Computed values

According to revPBE, TaNbCN (P3m1) (-1.2% biaxial strain in the (10-10) plane) has an average volume per atom of 13.8 Å³/atom.
According to DFT-LDA, cubic zirconium nitride has an average volume per atom of 11.6 Å³/atom. Measurements on ZrN (Fm-3m) find a volume of 11.99 Å³/atom (diffraction).
According to r2SCAN meta-GGA, rhombohedral ordered InP0.5Sb0.5 (R3m) (+1.5% uniaxial strain along [0001]) has an average volume per atom of 30.6 Å³/atom.
At the DFT (PBEsol) level, Ti (P6/mmm) shows an average volume per atom of 16.5 Å³/atom. In experiments on Ti (P63/mmc), the volume is 17.66 Å³/atom (diffraction).
At the GFN1-xTB (tight binding) level, Pb3Se2Te (C2/c) shows an average volume per atom of 27.2 Å³/atom.
At the PBE+U level, orthorhombic BaMn2O4 (Cmcm) shows an average volume per atom of 14.8 Å³/atom.
According to DFT (PBEsol), orthorhombic MoO9W2 (Cmmm) (+1.5% uniaxial strain along [001]) has an average volume per atom of 15.1 Å³/atom.
According to r2SCAN meta-GGA, B2 TiRu (Pm-3m) (at 5 GPa) has an average volume per atom of 14.2 Å³/atom. Experiment gives TiRu (Pm-3m) at ambient pressure a volume of 14.42 Å³/atom (diffraction).
According to DFT (PBEsol), monoclinic Ir3RuSi8 (C2/m) has an average volume per atom of 15.2 Å³/atom.
At the DFT (PBE) level, CsAu2Cl3 (Cmcm) shows an average volume per atom of 33.4 Å³/atom.
At the PET-OMAD-S (machine-learned potential) level, SnGe4SeTe4 (Cm) (+2% biaxial strain in the (010) plane) shows an average volume per atom of 27.0 Å³/atom.
At the PET-OMAD-S (machine-learned potential) level, monoclinic Br4CuSb (P2/m) (at 1 GPa) shows an average volume per atom of 26.7 Å³/atom.